First-principles data

## chalcopyrite CuBSe₂
DFT (LDA) results
calculated minimum vertical band gap: 1.344 eV

## AgGaTe2 [I-42d], at 2 GPa
hybrid DFT (HSE06) results
calculated minimum vertical band gap: 1.335 eV
lab value: AgGaTe2 (chalcopyrite, I-42d) at ambient pressure: band gap = 1.31 eV (300 K, direct)

## GaAl₂LuN₄ [Cmmm, no. 65]
DD-r²SCANH results
calculated minimum vertical band gap: 3.869 eV

## Pd₂BaS₄ [P2₁/m, no. 11], -0.8% equibiaxial strain in (001)
hybrid DFT (HSE06) results
calculated minimum vertical band gap: 1.868 eV

## ilmenite cadmium metastannate [R-3, no. 148], under uniaxial strain of -1.2% in the [1-100] direction
r²SCAN+D3(BJ)-ATM results
calculated minimum vertical band gap: 1.928 eV
lab value: unstrained CdSnO3 (ilmenite, R-3): band gap = 3.07 eV

## β-plumbous oxide [Pbcm, no. 57], under uniaxial strain of +1.6% in the [001] direction
HSE06+D3 results
calculated minimum vertical band gap: 3.437 eV
strain energy: 1.168 meV atom⁻¹
longitudinal stress in uniaxial tension (+) or compression (−): 1.281 GPa
lab value: unstrained PbO (P4/nmm): smallest direct gap = 2.84 eV (300 K, optical absorption)

## Zn₃MgCsAs₃ [Pmm2, no. 25], keeping the CsCdZn₃As₃ lattice
DFT (LDA) results
calculated minimum vertical band gap: 0.257 eV

## face-centered cubic argon
N12-SX results
calculated minimum vertical band gap: 10.14 eV
lab value: band gap = 14.3 eV (solid, solid, not at room temperature)

## Zn2SSe [R3m], at 1.5 GPa
HSE06@PBE results
calculated minimum vertical band gap: 2.605 eV

## Hg2Cd4S3Se3 [P3m1], at 1 GPa
TASK results
calculated minimum vertical band gap: 1.153 eV

## Lu₂CCl₂ [R-3m, no. 166], 1 GPa
r²SCAN+D4 results
calculated minimum vertical band gap: 1.354 eV

## elemental sulfur (S) [P-1, no. 2], 1.5 GPa
PBEsol+D3 results
calculated minimum vertical band gap: 2.006 eV

## Pb₇S₅Se₂ [C2/m, no. 12], +1.5% equibiaxial strain in (001)
DFT (r2SCAN) results
calculated minimum vertical band gap: 0.706 eV

## alpha-tetrathiafulvalene (C₆H₄S₄) [P2₁/c, no. 14], +1.5% equibiaxial strain in (001)
r²SCAN+D3(BJ) results
calculated minimum vertical band gap: 1.498 eV

## C30H36Br2N2O4 [P-1], at 1 GPa
HSE06+D3(BJ) results
calculated minimum vertical band gap: 2.620 eV

## Pb2Cd4Se3Te3 [Cm]
CAM-B3LYP results
calculated minimum vertical band gap: 4.067 eV